Computed values

Compound	Symmetry	Functional	Remark	Heat of formation [eV per atom]	experiment
WCl4	C2/m	PET-OMATPES (a learned potential that was trained on r2SCAN), at its own relaxed structure and not DFT's	-	-1.05	formation enthalpy -0.91931 eV/atom
alpha-Cd3As2	I41/acd	LDA	-	-0.03	formation enthalpy -42 kJ/mol, or -0.087 eV per atom (give or take 0.017, by solution calorimetry)
AuRbI3	C2/m	PBE+D3	-	-0.65	-
Heusler SnTiPd2	-	PBE+D3	-	-0.63	-
Na2Be4B4O11	P1	vdW-DF-cx	-	-2.58	-
alpha-MnS	Fm-3m	r2SCAN+D3	D3 may have made this false	-1.16	formation enthalpy -51.01 kcal/mol (α, 298 K, calorimetry)
Tl4CdI6	P4/mnc	B3LYP	it relaxed far from the starting structure	-0.79	-
skutterudite Ru4LaP12	-	HSEsol	-	-0.91	-